First-principles data

LDA predicts that Pb4GeSe5 [I4] has a calculated minimum direct band gap of 0.659 eV. In the lab, Pb4GeSe5 (alloy, Fm-3m) shows a band gap of 0.35 eV (300 K).
HSE06 predicts that Li3NbO8 [I-42m] has a calculated minimum direct band gap of 4.639 eV, an arithmetic mean of the Voigt and Reuss shear moduli of 30.20 GPa, a Hill-averaged Young's modulus of 76.35 GPa, an elastic constant C11 of 154.4 GPa, an elastic constant C12 of 38.05 GPa and an elastic constant C13 of 20.01 GPa.
r²SCAN predicts that delta-tripotassium hexafluoroaluminate (initial space group: Fm-3m) has a calculated minimum direct band gap of 7.432 eV.
PBE0 predicts that InGaY4N6 [C2/m, monoclinic] has a calculated minimum direct band gap of 3.214 eV.